Within HSEsol, CdAlGaS4 [#82] (remark: doubtful: it includes the strain energy of another functional's geometry) is found to have an energy of mixing from CdGa2S4 and CdAl2S4 in the I-4 structure of 0.339 meV/atom.
magnesium silicide [#225] (+1.5% uniaxial strain along [001]) was studied in PW91, where its energy relative to the unstrained cell equals 1.617 meV/atom and its uniaxial stress, positive in tension equals 1.611 GPa.
B3 zinc oxide was studied in PET-OMAD-S+D3(BJ) (machine-learned potential), where its volume equals 11.6 Å³ per atom. Measurements on ZnO (P63mc) find a volume of 11.90 Å³/atom (298 K, diffraction).
Within PET-OMAD-S (machine-learned potential), LaYRu6B4 [#191] is found to have a formation energy of -0.42 eV per atom.
SnCdZnTe3 [#156] was studied in GGA-PBEsol, where its calculated smallest direct gap equals 1.061 eV.
AlB2N2P [I-4m2] was studied in LDA, where its volume equals 9.1 Å³ per atom.
Within r²SCAN, LaRu2 [P6/mmm] is found to have a volume of 22.8 Å³ per atom. Measurements on LaRu2 (Fd-3m) find a volume of 19.49 Å³/atom (diffraction).
TiRu2Ga [P4/mmm] was studied in WC, where its calculated band gap equals 0.00 eV.